Simulation summary

Compound; Symmetry; Case; Method; Remark; Result; measured
Al7MnZr4; Amm2, no. 38; -; MACE-MPA-0 (machine-learned potential); -; bulk modulus B0 116 GPa; -
Li3SeTe2Tl; P4/mmm, no. 123; -; r²SCAN; -; volume per atom 28.8 Å³/atom; -
(11-20) AgAu surface; R-3m, no. 166; 7.3 Å film; GGA-PBE; -; N(E) within ~0.2 eV of EF 0.314 states/eV per atom; -
TaNbO5; Pmn21; (100) surface, 9.6 Å film; GGA-PBE; -; calculated band gap Eg 2.12 eV; -
Te5Tl2; I4/m, no. 87; -; GGA-PBEsol; doubtful: the gap is so narrow that the bands may be crossed or inverted; calculated band gap Eg 0.03 eV; -
boron antimonide (BSb); -; (110) surface slab, about 8 Å thick, with N for the outermost Sb; GGA-PBEsol; -; E_vac − E_VBM 5.46 eV; -
ZrNbN2; P4/mmm; -; LDA; -; N(E) within ~0.4 eV of EF 0.434 states/eV per atom; -
BrFNa2; P4/mmm, no. 123; -; PET-MAD-S 1.6 (machine-learned potential); -; volume per atom 20.5 Å³/atom; -
caesium iodate (CsIO3); R3m, no. 160; I_i^×, 35-atom cell, from the pure elements; r²SCAN; -; defect formation energy 3.19 eV; -
(100) Mo2TaW2 surface; C2/m, no. 12; 19.4 Å film; rev-vdW-DF2; doubtful: it includes the strain energy of another functional's geometry; surface energy 3.77 J/m^2; -
In4PAs3; P-4m2; Ga substituting for In (next to 2 As and 2 P), 1 in 16; GGA-PBEsol; -; "cell parameter a 4.254 angstrom; length of lattice vector c 12.00 angstrom; average distance from the dopant site to its 4 nearest neighbors 2.450 angstrom; lattice volume change on a per-atom basis -1.378 %"; -
(110) CsCl-type rubidium chloride surface; -; 16.5 Å film; PBE+D3(BJ); -; CBM depth below vacuum 1.12 eV; RbCl (Fm-3m): electron affinity = 0.5 eV (film, photoelectric yield with synchrotron radiation)
AlGaO3; R32, no. 155; -; GGA-PBEsol; -; volume per atom 9.2 Å³/atom; -
ZnPt; -; (001) film, about 7 Å thick, with Al for the outermost Pt; GGA-PBEsol; -; "average nearest-neighbor distance ⟨dNN⟩ 2.463 angstrom; vertical height h between the lowest and highest atoms 5.500 angstrom; dNN between a substituted site and the rest of the film 2.391 angstrom"; -
ordered Ge0.5Si0.5O2; Pmn2_1, no. 31; V_Ge^×, 48-atom cell; optB88-vdW; doubtful: the moment doesn't fit the electron count, so bands are partly filled on this k-mesh; "net μ_spin per cell 2.828 μB; max. atomic spin moment ms 0.416 μB"; -
ζ′-Au5Sn; -; -; r²SCAN; -; N(E) within ~0.4 eV of EF 0.275 states/eV per atom; -
CN2Ti3; P-3m1, no. 164; -; LAK; -; N(E) within ~0.4 eV of EF 0.359 states/eV per atom; -
(100) Co3Cu surface; I4/mmm, no. 139; 3.5 Å film; GGA-PBEsol; -; calculated band gap Eg 0.00 eV; -
(100) AgC2ZnZr surface; I-4m2, no. 119; 8.1 Å film; GGA-PBE; -; N(E) within ~0.2 eV of EF 0.297 states/eV per atom; -
NaLiSiH6; F-43m; (110) surface, 7.5 Å film; r²SCAN; -; "film thickness (nucleus to nucleus) 7.205 angstrom; minimum interatomic distance 1.533 angstrom"; -
Hf2O8TiZr; I-42m, no. 121; V_O^× (4-fold site), 24-atom cell; r²SCAN; doubtful: the result may have an error that comes from the set-up or the analysis; mean outward NN displacement Δr around the defect -0.153 angstrom; -
(110) ordered Ta0.5Nb0.5C surface; P4/mmm, no. 123; 6.7 Å film; GGA-PBE; doubtful: it includes the strain energy of another functional's geometry; surface energy 1.48 J/m^2; -
niobium indium carbide MAX phase; P6_3/mmc, no. 194; -; GGA-PBE; -; "cell parameter a 3.190 angstrom; length of lattice vector c 14.49 angstrom"; a = 3.169, c = 14.352 Å (293 K, powder XRD)
C2TaW; Pmm2, no. 25; -; r²SCAN; -; "cell parameter a 2.857 angstrom; unit-cell edge length b 2.979 angstrom; length of lattice vector c 5.159 angstrom"; -
BrSW; F-43m, no. 216; Re_W, 1 in 8; BLYP; -; "calculated largest spacing between adjacent energy levels near the Fermi level 0.536 eV; calculated HOMO-LUMO gap 0.000 eV"; -
ordered CdS0.75Se0.25; P3m1, no. 156; N_S (site 3 of 3), 1 in 12; MACE-MPA-0 (machine-learned potential); -; substitution energy 3.01 eV; -
low quartz (silicon(IV) oxide); -; (0001) facet, 7.3 Å film; PBEsol+D3; doubtful: it includes the strain energy of another functional's geometry; surface energy 2.55 J/m^2; SiO2 (quartz, P3121): mean surface energy = 0.78 J/m² (powder)
AsGaInN; P3m1, no. 156; -; PET-OMat-S (machine-learned potential); -; "Voigt–Reuss–Hill shear modulus 14.42 GPa; VRH Young's modulus 40.33 GPa; elastic stiffness constant C11 67.67 GPa; elastic stiffness constant C12 57.51 GPa; elastic stiffness constant C13 58.28 GPa; elastic stiffness constant C33 151.3 GPa"; -
HfSnS2Se2; P3m1; F substituting for S (next to 3 Hf), 1 in 8; LDA; doubtful; "net μ_spin per cell 0.012 μB; max. atomic spin moment ms 0.002 μB"; -
ordered Sn0.5Ge0.5Se2; C2/m, no. 12; 2D sheet, 2 layers; LDA; -; CBM depth below vacuum 5.65 eV; -
Cl6GaLiPd; P-31c, no. 163; -; GGA-PBEsol; -; "cell parameter a 6.089 angstrom; length of lattice vector c 10.94 angstrom"; -
tetradymite-type Sb2SeTe2; -; 2D sheet, 3 layers; PBEsol+D3(BJ); -; E_vac − E_VBM 4.73 eV; -